DFT results

defect chalcopyrite CdGa2Se4 [I-4] by HSE06 → calculated E<sub>gap</sub> 2.42 eV; vs measured: band gap 2.43 eV (defect chalcopyrite, 298 K)
MnNb<sub>8</sub>Mo<sub>3</sub>O<sub>32</sub> [P1] by HSE06 → calculated E<sub>gap</sub> 1.68 eV
LaPdSbO<sub>6</sub> [P312] by r2SCAN → calculated E<sub>gap</sub> 2.22 eV
Fe6PbGe [P4/mmm] by r2SCAN → calculated E<sub>gap</sub> 0.00 eV
Y36Ir12O11 [P2/m], no spin by r2SCAN → calculated E<sub>gap</sub> 0.00 eV
selenium [R-3] by DD-r2SCANH with spin-orbit coupling → calculated E<sub>gap</sub> 2.00 eV; vs measured: band gap 1.9 eV (rhombohedral (Se6 rings))
ZrNbW [Imma] by r2SCAN → calculated E<sub>gap</sub> 0.00 eV
zinc diarsenide [P4<sub>3</sub>2<sub>1</sub>2] by HSE06 → calculated E<sub>gap</sub> 1.76 eV; vs measured: ZnAs2 (P21/c): band gap 0.98 eV (300 K, exciton line in transmission plus binding energy)
Cu<sub>2</sub>AlBSe<sub>4</sub> [I-4] by HSE06 → calculated E<sub>gap</sub> 2.64 eV
potassium pentavanadate [P31m] by HSE06 → calculated E<sub>gap</sub> 3.53 eV
RuPd<sub>16</sub>Si<sub>15</sub> [Cm] by r2SCAN → calculated E<sub>gap</sub> 0.00 eV
PaZr<sub>2</sub> [P-6m2] by r2SCAN+rVV10 → calculated E<sub>gap</sub> 0.00 eV
SnSb2Te3 [P3m1] by HSE06 → calculated E<sub>gap</sub> 0.00 eV
YU2O7 [R-3m] by HSE06 → calculated E<sub>gap</sub> 1.95 eV
Ag2HgGeTe2Se2 [C2] by QSGW → calculated E<sub>gap</sub> 0.80 eV
Zn<sub>2</sub>TeSe [R3m] by HSE06 → calculated E<sub>gap</sub> 1.51 eV; vs measured: ZnSe0.5Te0.5 (alloy, F-43m): band gap 2.3 eV